compound & space group & case & lab value & functional & result \\
\hline
Se8VW3 & Pmm2, No. 25 & neutral vacant tungsten site (Va_W) (site 1 of 3), vs. pure elements, 24 atoms/cell & - & SCAN+rVV10 & formation enthalpy 3.3 eV \\
AgAlS2 & P3m1, No. 156 & sulfur-site bismuth (Bi_S) (4-fold site), 12.5% Bi doping & undoped AgAlS2 (I-42d): band gap = 3.13 eV (single crystal, room-temperature gap) & HSE & calculated largest energy gap near the Fermi level 0.323 eV; calculated gap between the highest occupied and lowest unoccupied levels 0.000 eV \\
C2Hf2NZr & P-3m1, No. 164 & (11-20) slab, thickness t = 9.8 Å & - & WC & WF 3.0 eV \\
InIr2O6 & P-31m, No. 162 & neutral interstitial indium (In_i), vs. pure elements, 27 atoms/cell & - & SevenNet-l3i5 (machine-learned potential) & formation enthalpy -0.2 eV \\